DFT results

At the HSE06 level, Ga2BNSb2 [#44] shows a calculated VBM–CBM gap of 0.0 eV.

At the HSE06+D3 level, ordered HfS1.5Se0.5 [#6] (under biaxial strain of -1.5% in the (100) plane) (remark: without LO-TO splitting) shows a highest optical phonon frequency at Γ of 335 cm^-1.

According to PBEsol, Ti3Te [Cmcm] has a density of electronic states g(E) within roughly 0.2 eV on either side of the Fermi level of 0.944 states/eV per atom, an isotropic shear modulus μ (Hill approximation) of 40.74 GPa, a Young's modulus E in the Hill approximation of 110.0 GPa, an isotropic Poisson ratio (VRH) of 0.349, a speed of sound (longitudinal, polycrystalline) of 5.295 km s⁻¹ and a shear sound speed (polycrystalline) of 2.548 km s⁻¹.

According to r2SCAN, ZnGeO3 (zinc metagermanate) [#38] has a mean atomic volume of 14 Å³/atom.

At the AM05 level, intermetallic YPd2Sn [#225] (P = 10 GPa) shows a minimum optical phonon frequency ω_min at the Γ point (imaginary modes negative) of 91.71 cm^-1.

According to r2SCAN+SOC, Li3NbO4 (lithium orthoniobate) [#139] (P = 3 GPa) has a mean atomic volume of 9 Å³/atom. Experimentally, Li3NbO4 (C2/m) at ambient pressure has a volume of 9.48 Å³/atom (300 K, diffraction).

At the HSE06 level, Ag2SnTeO6 [#146] shows a calculated VBM–CBM gap of 1.9 eV.

At the HSE06 level, Al4BAs5 [#160] shows a calculated min. direct gap of 1.038 eV and a directional harmonic mean hole mass ⟨1/mh*⟩⁻¹ of 0.231 m_e.

At the HSE06+D3(BJ) level, CuSeO3 (copper(II) selenite) [#2] (P = 2 GPa) (remark: not the ground state) shows a net spin moment of 0.2 μ_B/atom. In experiments on CuSeO3 (Pnma) at ambient pressure, the saturation moment per atom is 0.16 μB (powder, SQUID magnetometry in 1 T).

According to WC, Pd4SnBi [F-43m] has a density of electronic states g(E) within roughly 0.2 eV on either side of the Fermi level of 1.093 states/eV per atom.

According to vdW-DF2, BaGeTeO6 [#188] (remark: doubtful) has a directional harmonic mean hole mass ⟨1/mh*⟩⁻¹ of 2.032 m_e.

At the LDA level, CdHg2Zn2Se5 (cadmium mercury zinc selenide) [#119] shows a bulk modulus B0 of 62 GPa.